First-principles data

We ran GW (G0W0@PBE) on zinc-blende AlP (F-43m) and found that its theoretical E_g is 2.28 eV. As measured, AlP (F-43m) has a band gap of 2.42 eV (cubic).

We ran GFN1-xTB (tight binding) on ordered Ga0.25Al0.75P0.75As0.25 (R3m) (under uniaxial strain of +2.4% in the [0001] direction) and found that its atomic volume is 22.0 Å³/atom.

We ran GFN1-xTB (tight binding) on ordered Mo0.5W0.5S2 (P-6m2) ((0001) in-plane biaxial strain of +1.6%, no out-of-plane cell relaxation) (remark: doubtful: it relaxed to a cell whose proportions differ from the given one's by over 8%) and found that its hole effective mass (harmonic mean over directions) is 0.699 m0, its total energy per atom referenced to zero strain is 5.918 meV/atom and its ⟨σ_∥⟩ (tension positive) is 3.305 GPa.

When ThPd (Pnma) is calculated with r²SCAN, the longest Th–X distance (X = first-shell neighbor) is 3.161 Å.

We ran BLYP on RuPdNi2Ge4 (Pm) and found that its atomic volume is 16.0 Å³/atom.

We ran GGA-PBEsol on δ-molybdenum mononitride (P63mc) (under uniaxial strain of +3% in the [0001] direction) and found that its unit-cell parameter a is 5.637 Å, its lattice constant c is 5.792 Å, its density is 9.165 g cm⁻³, its mean nearest-neighbour distance is 2.143 Å, its smallest first-neighbour distance of molybdenum is 2.123 Å and its longest Mo–X distance (X = first-shell neighbor) is 2.237 Å. In the lab, unstrained MoN (hexagonal, P63mc) shows a = 5.725, c = 5.608 Å (superstructure cell with doubled axes). In the lab, unstrained MoN (phase not stated) shows a density of 9180 kg/m³, or 9.18 g/cm³.

We ran GGA-PBE on Bi5SbAs6 (Cm) and found that its unit-cell parameter a is 8.109 Å, its cell parameter along the b axis is 12.56 Å, its lattice constant c is 7.270 Å, its density is 7.692 g cm⁻³, its mean nearest-neighbour distance is 2.710 Å and its β (conventional cell) is 109.6 °.

When ordered Ge0.9Si0.1 (R3m) (under uniaxial strain of -1% in the [11-20] direction) is calculated with r²SCAN, the theoretical E_g^dir is 0.687 eV.

We ran rigid-ion Morse (force field) on ordered Ba0.5Sr0.5ZrO3 (I-42m) and found that its atomic volume is 14.5 Å³/atom.

When LiAgNi2O4 (P2/m) is calculated with WC, the DOS near E_F (about ±0.2 eV) is 0.382 states/eV per atom, the spin polarization ratio near the Fermi energy is 27.28 % and the maximum site-projected spin moment is 1.225 Bohr magnetons.

When PbMgS2 (P3m1) is calculated with mBJ, the conduction-band effective mass is 0.64 m0.

We ran PBE+D3(BJ) on TiMoS2Se2 (P3m1) (under uniaxial strain of +1% in the [11-20] direction) and found that its atomic volume is 19.1 Å³/atom.

When SmO (P63/mmc) (12 GPa) is calculated with r²SCAN, the magnetization M is 2.98 μB per atom.

When MoSTe (R3m) is calculated with PBE+D3(BJ), the atomic volume is 20.0 Å³/atom.

We ran GGA-PBEsol on perovskite barium metastannate (biaxially strained by +1.2% in the (110) plane) and found that its atomic volume is 14.4 Å³/atom. Experimentally, unstrained BaSnO3 (Pm-3m) has a volume of 13.87 Å³/atom (diffraction).

We ran PET-OMAD-S (machine-learned potential) on hcp elemental iron (P63/mmc) (under uniaxial strain of +3% in the [11-20] direction) and found that its lowest optical phonon frequency at Γ (imaginary shown as negative) is 247.4 cm⁻¹.

When CaMnN2 (P63/mmc) (spins ferromagnetic) is calculated with GGA-PBEsol, the DOS near E_F (about ±0.4 eV) is 0.175 states/eV per atom, the spin polarization ratio near the Fermi energy is 9.19 % and the maximum site-projected spin moment is 2.588 Bohr magnetons.

We ran MACE-MPA-0 (machine-learned potential) on K3PtO2 (P42/mnm) and found that its bulk modulus B is 29 GPa.

We ran GGA-PBEsol on HfTa2ZrSi4 (Pmm2) and found that its DOS near E_F (about ±0.2 eV) is 0.461 states/eV per atom.

We ran r2SCAN+rVV10 on Sn2CGe (P-6m2) and found that its atomic volume is 20.7 Å³/atom.

We ran MACE-MPA-0 (machine-learned potential) on ordered Ga0.5Al0.5 (C2/m) and found that its atomic volume is 17.3 Å³/atom.

We ran GGA-PBE on BaMnSb2 (I4/mmm) (remark: not the ground state) and found that its magnetization M is 1.06 μB per atom.

When Cu2InAlO4 (C2/m) (-0.5% biaxial strain in the (001) plane) is calculated with GGA-PBEsol, the conduction-band effective mass is 0.53 m0.

When BiSn (Fm-3m) (under uniaxial strain of +2% in the [110] direction) is calculated with PET-OMAD-S (machine-learned potential), the atomic volume is 30.8 Å³/atom.

We ran CHGNet 0.3.0 (machine-learned potential) on MgCd3Zn4O8 (P3m1) (+2.25% biaxial strain in the (0001) plane) and found that its atomic volume is 14.4 Å³/atom.

When AuLi4 (R-3m) is calculated with GGA-PBE, the DOS near E_F (about ±0.2 eV) is 0.387 states/eV per atom.

When EuGeN2 (P3m1) is calculated with PET-OMat-S (machine-learned potential), the lowest optical phonon frequency at Γ (imaginary shown as negative) is 94.61 cm⁻¹.

When ordered Sn0.25Ge0.25Si0.5O2 (Cmm2) is calculated with r²SCAN, the conduction-band effective mass is 0.33 m0.

When Rh (elemental rhodium) (Fm-3m) (7.5 GPa) is calculated with GFN1-xTB (tight binding), the atomic volume is 13.7 Å³/atom. When Rh (Fm-3m) at ambient pressure is measured, the volume is 13.75 Å³/atom (diffraction).

When CrCo2NiB4 (Pm) is calculated with r²SCAN (remark: doubtful: it includes the strain energy of another functional's geometry), the formation energy from the elements is -0.27 eV per atom.

When ZrS2 (zirconium disulphide) (Fm-3m) is calculated with WC, the atomic volume is 19.8 Å³/atom.

When RhCo3 (P21/m) (-3% biaxial strain in the (100) plane) is calculated with LDA, the DOS near E_F (about ±0.2 eV) is 1.321 states/eV per atom, the spin polarization ratio near the Fermi energy is 5.64 %, the maximum site-projected spin moment is 1.406 Bohr magnetons, the total energy per atom referenced to zero strain is 27.88 meV/atom and the ⟨σ_∥⟩ (tension positive) is -14.07 GPa.